Simulation summary

With DFT-r2SCAN, we obtain for orthorhombic cobalt telluride (CoTe2) in Pnma an atomic volume of 22.3 Å³ per atom. Experiment gives CoTe2 (Pnnm) a volume of 21.60 Å³/atom (diffraction). With DFT-r2SCAN, we obtain for hexagonal hafnium copper beryllium germanide (Hf3CuBe2Ge3) in P-62m an atomic volume of 15.2 Å³ per atom. With r2SCANh, we obtain for trigonal lanthanum hafnium tantalum oxide (LaHfTaO6) in P312 an atomic volume of 14.3 Å³ per atom. With DFT-r2SCAN, we obtain for monoclinic Ca2Cu2SSi2Y in P21/m an atomic volume of 20.4 Å³ per atom. With r2SCAN+rVV10, we obtain for monoclinic SbSe3Sn in P21/m an atomic volume of 27.9 Å³ per atom. Calculations on monoclinic magnesium zirconium aluminum boride (Mg2ZrAlB8) in P2/m with DFT-r2SCAN yield an atomic volume of 9.7 Å³ per atom. With DFT-HSE06, we obtain for Ta2Ru4ZnSn in R-3m an atomic volume of 15.1 Å³ per atom. Calculations on orthorhombic manganese fluoride (MnF2) in Pca21 with r2SCAN+U yield an atomic volume of 11.8 Å³ per atom. In the lab, MnF2 (P42/mnm) shows a volume of 13.10 Å³/atom (diffraction). Calculations on cubic Y-Mg-Au compound YMgAu2 in Fm-3m with DFT-r2SCAN yield an atomic volume of 20.5 Å³ per atom. Calculations on tetragonal Fe-Be compound FeBe4 in I4/m with DFT-r2SCAN yield an atomic volume of 8.3 Å³ per atom. With revTPSS, we obtain for Sc2TaC2N in P-3m1 an atomic volume of 11.5 Å³ per atom. Calculations on wurtzite AlN in P63mc with DFT-r2SCAN yield an atomic volume of 10.4 Å³ per atom. As measured, it has a volume of 10.43 Å³/atom (diffraction). Calculations on triclinic Dy4HfMg2O12Zr in P-1 with r2SCAN+rVV10 yield an atomic volume of 12.0 Å³ per atom. Calculations on (NF3)(CF4) in Pc with HSE06+D3 yield an atomic volume of 15.9 Å³ per atom. Calculations on NaBi2TaO6 in Pa-3 with DFT-r2SCAN yield an atomic volume of 15.8 Å³ per atom. With DFT-r2SCAN, we obtain for monoclinic lithium barium iron arsenide (Li2Ba3Fe4As6) in C2/m an atomic volume of 22.3 Å³ per atom.